Crystal, Space group, Case, Theory, Remark, Result, measured
ordered Al2Mg0.5Zn0.5O4, No. 216, "+2% biaxial strain in the (111) plane, other dimensions held", HSE06@PBE, -, computed bandgap 5.67 eV, -
Co3Pb2, No. 166, -, GGA-PBEsol, -, net spin moment 0.74 Bohr magnetons per atom, -
As2BIn, No. 115, -, GGA-PBE, -, bulk modulus 74 GPa, -
S4VW, No. 187, "+1% uniaxial strain along [1-100], other dimensions held", PBE+D3(BJ), -, electronic density of states near the Fermi level (within about 0.2 eV) 0.301 states/eV per atom; degree of spin polarisation around EF -40.49 %; maximum local spin moment 0.709 μB; strain energy 1.032 meV atom⁻¹; tension-positive uniaxial stress 2.138 GPa, -
ordered Ba0.5Sr0.5TiO3, No. 38, +4.5% biaxial strain in the (001) plane, PET-OMat-S (machine-learned potential), -, strain energy 45.08 meV atom⁻¹; average in-plane stress (σxx + σyy)/2 (tensile > 0) 11.21 GPa, -
MoSe4V, No. 187, -, SevenNet-l3i5 (machine-learned potential), doubtful: it includes the strain energy of another functional's geometry, formation energy from the elements -0.70 eV atom⁻¹, -
ordered Rb0.5K0.5Br0.5I0.5, No. 123, +1.2% biaxial strain in the (001) plane, GW (G0W0 from PBE), -, computed bandgap 6.19 eV, -
rhombohedral PbZrO3, R3m, -, PET-OMat-S (machine-learned potential), -, volume 15.0 Å³/atom, "PbZrO3 (Pbam): volume 14.27 Å³/atom (100 K, diffraction)"
Al2PAs, P-4m2, -, LDA, -, volume 21.1 Å³/atom, -
HgNi2Si, No. 123, at 4 GPa, GGA-PBE, -, lowest zone-center optical phonon frequency (negative if imaginary) 67.71 cm⁻¹, -
Ga2InN4Y, No. 82, -, PET-OMat-S+D3(BJ) (machine-learned potential), -, formation energy from the elements -0.66 eV atom⁻¹, -
SbI3, P63, -1.2% uniaxial strain along [11-20], rev-vdW-DF2, -, reciprocal of the direction-averaged inverse hole effective mass 3.706 mₑ; strain energy 0.433 meV atom⁻¹; tension-positive uniaxial stress -0.262 GPa, -